Computed values

Q: What does DFT-PBE give for rock-salt ScN (space group Fm-3m) (+1.5% shear strain between [001] and [110])?
A: The theoretical VBM–CBM gap is 0.00 eV.
As measured, unstrained ScN (Fm-3m) has a band gap of 0.9 eV.

Q: What does PBE+D3(BJ) give for W₄S₇Se (space group P3m1, no. 156) (biaxially strained by +1.6% in the (0001) plane)?
A: The out-of-plane strain normal to (0001) is -0.514 %.

Task: estimate the DFT-PBE result for NbNiAl₂ intermetallic (space group I4̄m2, no. 119) (remark: doubtful: it includes the strain energy of another functional's geometry).
Answer: formation enthalpy -0.27 eV atom⁻¹

Task: estimate the DFT-PBE result for Sb₂Al₂P₃As (space group Amm2, no. 38).
Answer: D_calc 3.777 g/cm³, mean nearest-neighbour distance 2.462 Å, cell parameter a 4.083 Å, b-axis lattice constant 7.985 Å, lattice constant c 12.55 Å and average Sb-site bond length (4 nearest neighbors) 2.765 Å

Task: estimate the hybrid DFT (HSE06) result for a sheet of Au2Te2S (remark: doubtful: this k-mesh is coarse for a metal).
Answer: work function φ 5.23 eV

Task: estimate the SevenNet-l3i5 (machine-learned potential) result for Y₂PtZn intermetallic (space group P4/mmm, no. 123) (remark: without LO-TO splitting).
Answer: ω_max(Γ) 175 1/cm

Q: What does DFT-PBEsol give for Ge₇Si₅ (space group Cm, no. 8) (+3% shear, axes [001] and [010])?
A: The strain energy per atom is 3.020 meV atom⁻¹ and the shear stress τ is 1.478 GPa.

Task: estimate the PET-OMAD-S (machine-learned potential) result for WRu₃ intermetallic (space group R3̄m, no. 166).
Answer: elastic constant C11 459.6 GPa, elastic constant C12 293.9 GPa, elastic constant C13 181.2 GPa, elastic constant C33 542.5 GPa and elastic constant C44 16.19 GPa

Q: What does rev-vdW-DF2 give for h-BN (space group P63/mmc) (at 3 GPa)?
A: The elastic constant C33 is 67.31 GPa, the elastic constant C44 is 6.74 GPa and the Poisson's ratio (Voigt–Reuss–Hill average) is 0.239.
In the lab, BN (hexagonal (h-BN), P63/mmc) at ambient pressure shows a Poisson's ratio of 0.2. In the lab, BN (hexagonal layered, P63/mmc) at ambient pressure shows a C33 of 27 GPa (inelastic x-ray scattering). In the lab, BN (hexagonal, P63/mmc) at ambient pressure shows a C44 of 6.2 GPa (Raman spectroscopy).

Q: What does DFT-PBE give for a sheet of As4Se3S3 (+1% uniaxial strain along a shortest lattice vector) (remark: doubtful)?
A: The directional harmonic mean hole mass ⟨1/m_h*⟩⁻¹ is 1.159 m0.

Task: estimate the PBE+U result for VAl3O6 (space group Pc).
Answer: cell parameter a 5.271 Å, b-axis lattice constant 4.906 Å, lattice constant c 7.199 Å and conventional unit cell angle β 95.60 degrees

Q: What does DFT (LDA) give for W₂Ta₂GeSi₇ (space group Pm, no. 6)?
A: The theoretical VBM–CBM gap is 0.00 eV.

Q: What does DFT-PBEsol give for W₃GeSi₅ (space group Fmm2, no. 42) (at a pressure of 10 GPa)?
A: The cell parameter a is 4.489 Å, the b-axis lattice constant is 13.47 Å, the lattice constant c is 7.783 Å, the D_calc is 10.79 g/cm³, the mean nearest-neighbour distance is 2.566 Å and the smallest first-neighbour distance of germanium is 2.591 Å.

Q: What does hybrid DFT (HSE06) give for the indium scandium nitride In₃ScN₄ (space group P4̄3m, no. 215)?
A: The theoretical VBM–CBM gap is 1.88 eV.

Task: estimate the rev-vdW-DF2 result for Ge2VSbTe5 (space group P3m1) (+0.5% uniaxial strain along [11-20]).
Answer: net magnetic moment μ 0.23 μB/atom

Q: What does PET-OMat-S (machine-learned potential) give for HfSiC₂ (space group P6₃mc, no. 186) (at the lattice parameters of TiSiC₂)?
A: The wavenumber of the lowest-lying optical phonon at the Brillouin zone centre (negative if imaginary) is -30.29 1/cm.

Task: estimate the DFT-PBEsol result for SnWO5 (space group Pmm2).
Answer: formation enthalpy -1.85 eV atom⁻¹

Task: estimate the DFT (LDA) result for Sn₂CGe (space group P4̄m2, no. 115).
Answer: total density of states (TDOS) at E_F 0.085 states/eV per atom

Q: What does MACE-MPA-0 (machine-learned potential) give for Co₂FeCd intermetallic (space group P4/mmm, no. 123)?
A: The elastic constant C44 is 96.48 GPa, the Poisson's ratio (Voigt–Reuss–Hill average) is 0.295, the polycrystalline P-wave velocity is 5.178 km/s, the aggregate shear-wave velocity V_S is 2.792 km/s and the Debye temperature from elastic constants is 389.2 K.

Task: estimate the revTPSS result for the tin hydride SnH (space group P4₂/mmc, no. 131).
Answer: theoretical VBM–CBM gap 0.00 eV

Task: estimate the DFT (r2SCAN) result for the copper nickel zirconium fluoride Cu₂NiZr₂F₁₄ (space group C2/m, no. 12).
Answer: net magnetic moment μ 0.10 μB/atom

Task: estimate the DFT (LDA) result for FeSbSe₄ (space group P6̄m2, no. 187).
Answer: net magnetic moment μ 0.31 μB/atom

Q: What does PBE+D3(BJ) give for In₃Al₃N₄As₂ (space group P3m1, no. 156)?
A: The cell volume per atom is 15.6 Å³ per atom.

Task: estimate the DFT-PBE result for tetragonal zinc fluoride (under uniaxial strain of -3% in the [001] direction).
Answer: cell volume per atom 12.1 Å³ per atom
Experimentally, unstrained ZnF2 (P42/mnm) has a volume of 11.55 Å³/atom (diffraction).